Simulation summary

crystal	symmetry	system	theory	remark	result	experimental value
orthorhombic TaNbP2	Imm2	-	GGA-PBEsol	-	volume 15.5 A^3/atom	-
MnS	Cmc21	-1% uniaxial strain along [001]	vdW-DF-cx	-	largest on-site spin moment 4.077 μ_B	unstrained MnS (α, Fm-3m): ordered moment = 5 μB (for Mn, 4.2 K)
orthorhombic bismuth niobate	Cmmm	-	SevenNet-l3i5 (machine-learned potential)	without LO-TO splitting	highest Γ-point phonon frequency 708 cm⁻¹	BiNbO4 (Pnna): highest zone-centre phonon = 894 cm⁻¹ (powder, Raman scattering at room temperature)
rhombohedral MgZnHfSnO6	R3	[0001] axis strained uniaxially by -1.2%	HSE06@PBE	-	calculated VBM–CBM gap 4.99 eV	-
orthorhombic MnCoPd2	Pmmm	-	r²SCAN	-	mean density of states in a window of roughly ±0.2 eV centred on EF 0.700 states/eV per atom; average vF 3.665 10⁵ m/s; spin polarization around the Fermi energy -61.76 %; largest on-site spin moment 4.012 μ_B	-
trigonal In3Ga3Al2Sb8	P3m1	-	GGA-PBE	-	density 5.056 g/cm3; mean nearest-neighbour distance 2.738 angstrom; unit cell dimension a 4.497 angstrom; unit-cell edge length c 29.66 angstrom; mean Sb-site bond distance (CN = 4) 2.764 angstrom	-
tetragonal HZO	P-4m2	+1.6% isotropic strain within the (110) plane	GGA-PBEsol	-	strain perpendicular to the (110) plane -0.661 %	-
monoclinic AlSbP2Br2	P2/m	lattice fixed to that of AlSbP2Cl2	GGA-PBE	doubtful	mean density of states in a window of roughly ±0.2 eV centred on EF 0.237 states/eV per atom	-
rhombohedral copper indium telluride	R3m	-	GGA-PBE	-	volume 32.0 A^3/atom	CuInTe2 (I-42d): volume = 29.33 Å³/atom (diffraction)
rhombohedral Al5P2As3	R3m	-1% isotropic strain within the (0001) plane	GGA-PBE	-	volume 22.1 A^3/atom	-
WReS3Te	P3m1	-	PBE+D3(BJ)	-	net spin moment 0.07 μ_B/atom	-
tetragonal Ti2CN	P4/mmm	[100] axis strained uniaxially by +1%	GFN1-xTB (tight binding)	-	volume 9.6 A^3/atom	-
rhombohedral Ag3BSe3	R-3c	-	GGA-PBE	-	density 5.612 g/cm3; mean nearest-neighbour distance 2.279 angstrom; unit cell dimension a 10.79 angstrom; unit-cell edge length c 20.11 angstrom; average Se-site bond length (first coordination sphere) 1.972 angstrom	-
trigonal Re4S3Te5	P3m1	-	LDA	-	mean density of states in a window of roughly ±0.4 eV centred on EF 0.682 states/eV per atom	-
monoclinic Ga6AsSb5	Cm	-	PET-MAD-S 1.6 (machine-learned potential)	-	bulk elastic modulus 51 GPa	-
tetragonal lithium scandate	P4_12_12	-	MACE-MPA-0 (machine-learned potential)	without LO-TO splitting	highest Γ-point phonon frequency 619 cm⁻¹	-
Ag2GaAlO4	C2/m	at 5 GPa	mBJ	-	electron effective mass 0.38 mₑ	-
wurtzite aluminum nitride	P6_3mc	-	GW (G0W0 from PBE)	-	calculated direct gap Eg,dir 5.595 eV	band gap = 6.2 eV (adamantine, 300 K)
CsCl-type ruthenium monosilicide	-	-	rSCAN	-	calculated VBM–CBM gap 0.00 eV	RuSi (P213): band gap = 0.26 eV (electrical transport)
tetragonal TmNiIn3Al	I4mm	-	GGA-PBE	-	heat of formation -0.28 eV/atom	-
orthorhombic AuCuGa4	Pmn2_1	-	GGA-PBEsol	doubtful: the average over energy may be far from the value at the Fermi level itself, and can even change the other way	mean density of states in a window of roughly ±0.4 eV centred on EF 0.298 states/eV per atom	-
rhombohedral Cu2BrI	R3m	-	B3LYP	-	calculated direct gap Eg,dir 2.448 eV	-
tetragonal AuGaBi2	P4/mmm	-	GGA-PBEsol	-	calculated VBM–CBM gap 0.00 eV	-
hexagonal MgBeSe2	P6_3mc	-	PBEsol+D3(BJ)	doubtful	bulk elastic modulus 68 GPa	-